Calculated properties

Sc4AsSe3 (space group R-3m) by r2SCAN → shear modulus 51 GPa, Young's modulus 128 GPa
Ti2NbHg (space group P4/mmm) by r2SCAN → shear modulus 39 GPa, Young's modulus 105 GPa
sudburyite (PdSb) by PBEsol → shear modulus 33 GPa, Young's modulus 91 GPa
Mn3Nb6O11 (space group P-3m1) by r2SCAN → shear modulus 76 GPa, Young's modulus 201 GPa
SrHF3 (space group Pnma) by r²SCAN+rVV10 → shear modulus 30 GPa, Young's modulus 78 GPa
Cs2Ag2HfS4 (space group P42/mcm) by r²SCAN+rVV10 → shear modulus 15 GPa, Young's modulus 39 GPa
Zr5Sn3Se (space group P63/mcm) by r2SCAN → shear modulus 73 GPa, Young's modulus 182 GPa
CoCu3Al4 (space group P4/mmm) by r2SCAN → shear modulus 72 GPa, Young's modulus 186 GPa
Sr3Fe2O5 (space group Immm) by r²SCAN+U → shear modulus 61 GPa, Young's modulus 154 GPa
Ag7Sn (space group P-6m2) by PBEsol → shear modulus 32 GPa, Young's modulus 87 GPa
MnPd12Bi3 (space group Im-3m) by r2SCAN → shear modulus 46 GPa, Young's modulus 126 GPa
Sr2YTaO6 (space group Fm-3m) by r2SCAN → shear modulus 65 GPa, Young's modulus 171 GPa
MoBe (space group Cmcm) by r2SCAN → shear modulus 167 GPa, Young's modulus 401 GPa
TiNi3Al2 (space group P-3m1) by r2SCAN → shear modulus 78 GPa, Young's modulus 205 GPa
TbCoB (space group P4/nmm) by r2SCAN → shear modulus 65 GPa, Young's modulus 157 GPa
X2-Y2SiO5 (space group C2/c) by r2SCAN → shear modulus 63 GPa, Young's modulus 155 GPa; vs experiment: shear modulus 47 GPa (X2, ceramic), Young's modulus 155 GPa (polycrystal, impulse excitation)
LaMo5O8 (space group P21/c) by r2SCAN → shear modulus 97 GPa, Young's modulus 251 GPa
zircon-type HfSiO4 by r²SCAN+rVV10 → shear modulus 116 GPa, Young's modulus 299 GPa; vs experiment: Young's modulus 297 GPa (powder, nanoindentation)
YMnW2O8 (space group P-1) by r²SCAN+U → shear modulus 52 GPa, Young's modulus 139 GPa
Zr2Zn3Al (space group R-3m) by r2SCAN → shear modulus 75 GPa, Young's modulus 185 GPa
MgPdTe (space group F-43m) by r2SCAN → shear modulus 24 GPa, Young's modulus 66 GPa
La3Cu2In3 (space group C2/m) by r2SCAN → shear modulus 21 GPa, Young's modulus 55 GPa
ZnAlAsSe (space group R3m) by r2SCAN → shear modulus 38 GPa, Young's modulus 95 GPa
AgIn3As2Se2 (space group P-4m2) by r²SCAN+rVV10 → shear modulus 18 GPa, Young's modulus 50 GPa
Ba2ScUO6 (space group Fm-3m) by r2SCAN → shear modulus 75 GPa, Young's modulus 192 GPa
Sc5ZrN4 (space group C2/m) by r2SCAN → shear modulus 99 GPa, Young's modulus 244 GPa
CaC4O4 (space group I4/mcm) by r2SCAN → shear modulus 38 GPa, Young's modulus 98 GPa
LaHgSn2 (space group P4/mmm) by r2SCAN → shear modulus 23 GPa, Young's modulus 62 GPa
EuGd2Te4 (space group Pnma) by r2SCAN → shear modulus 19 GPa, Young's modulus 49 GPa
RbCu5V3O13 (space group P-1) by r²SCAN+U → shear modulus 36 GPa, Young's modulus 95 GPa
Sc3Ir3GaGe2 (space group P-62m) by r2SCAN → shear modulus 90 GPa, Young's modulus 230 GPa
V3Si2O8 (space group P21/c) by r²SCAN+U+rVV10 → shear modulus 78 GPa, Young's modulus 197 GPa